DFT results

formula; symmetry; case; method; remark; result; experiment
VNb3C2; P3m1; -; PET-OMAD-S (machine-learned potential); -; formation energy per atom -0.50 eV atom⁻¹; -
Te5Se; C2; (100) surface, d_slab = 17.6 Å; HSE06; -; EA 4.43 eV; -
Sc3La; Pm-3m; -; LDA; -; bulk modulus K 49 GPa; -
Si5C; I-4m2; neutral vacancy on the carbon sublattice, 30-atom supercell, Si-rich conditions; LDA; doubtful: it includes the strain energy of another functional's geometry; formation enthalpy 2.04 eV; -
In3P2As; P3m1; (11-20) surface, d_slab = 6.3 Å; PBE; -; theoretical E_gap 0.55 eV; -
NbTaMgO6; P-421m; (100) surface, d_slab = 9.5 Å; HSE06@PBE; -; EA 4.30 eV; -
Na3HF2; C2/m; -; LDA; -; formation energy per atom -2.00 eV atom⁻¹; -
anatase hafnium oxide; -; -; GLLB-SC; -; theoretical direct gap Eg,dir 7.842 eV; HfO2 (monoclinic, P21/c): smallest direct gap 5.61 eV (powder, 300 K, diffuse reflectance)
HgZnSeTe; R3m; (11-20) surface, d_slab = 6.4 Å; HSE06; -; theoretical direct gap Eg,dir 1.942 eV; -
L11 NiCu; R-3m; -; RPBE; doubtful; "average DOS within approximately ±0.2 eV of the Fermi level 0.838 states/eV per atom; spin polarization ratio near the Fermi energy -29.54 %; largest single-site spin moment (m_max) 0.212 μB"; -
WC-type niobium nitride; P-6m2; (11-20) surface, d_slab = 4.4 Å; PBE; -; "average nearest-neighbor distance 2.113 Å; slab thickness between the outermost nuclei 2.775 Å; separation of the closest pair of atoms 2.068 Å"; -
HfZrC2; P4/mmm; neutral Zr-on-Hf antisite, 32-atom cell; PBE; -; average DOS within approximately ±0.4 eV of the Fermi level 0.144 states/eV per atom; -
SnGeO4; P21/c; (001) surface, 10.2 Å film; PBE; -; ionisation energy 7.16 eV; -
In6AgNi5; Pmmm; -; PBE; -; formation energy per atom -0.14 eV atom⁻¹; -
ZnCd3Te4; P-43m; -; SCAN; -; "theoretical widest band gap in the vicinity of the Fermi level 1.039 eV; theoretical ε(lowest unoccupied) − ε(highest occupied) 1.039 eV"; -
PbGeSi4N8; Pm; -; PET-MAD-S 1.6 (machine-learned potential); -; average volume per atom 11.9 Å³ per atom; -
tetragonal WSi2; I4/mmm; (001) surface, 3.9 Å film; PBE; doubtful: it includes the strain energy of another functional's geometry; surface energy per unit area 2.39 J/m²; -
WN (tungsten mononitride); P63mc; neutral vacancy on the nitrogen sublattice, simulation box of 36 atoms; PBE; -; average DOS within approximately ±0.4 eV of the Fermi level 0.676 states/eV per atom; -
MgPb; R-3m; (11-20) surface, 7.1 Å film; PBEsol; -; average DOS within approximately ±0.2 eV of the Fermi level 0.359 states/eV per atom; -
L12 TaCo3; Pm-3m; (111) surface, 4.1 Å film; EAM (force field); -; surface energy per unit area 2.02 J/m²; -
orthorhombic CsPbBr3; Pnma; -; HSE06@PBE; -; theoretical direct gap Eg,dir 3.748 eV; -
GaInP2; Cm; -; HSE06; -; "theoretical widest band gap in the vicinity of the Fermi level 1.995 eV; theoretical ε(lowest unoccupied) − ε(highest occupied) 1.995 eV"; Ga0.5In0.5P (alloy, F-43m): band gap 1.9 eV (298 K, direct, disordered, lattice-matched to GaAs, spectroscopic ellipsometry)
CoPt2Ni; Pmmm; (110) surface, 4.4 Å film; PBE; -; "average DOS within approximately ±0.2 eV of the Fermi level 1.550 states/eV per atom; spin polarization ratio near the Fermi energy -61.73 %; largest single-site spin moment (m_max) 2.157 μB"; -
Zr2GeSiO8; I-4; -; PBE; -; "theoretical widest band gap in the vicinity of the Fermi level 4.140 eV; theoretical ε(lowest unoccupied) − ε(highest occupied) 4.140 eV"; -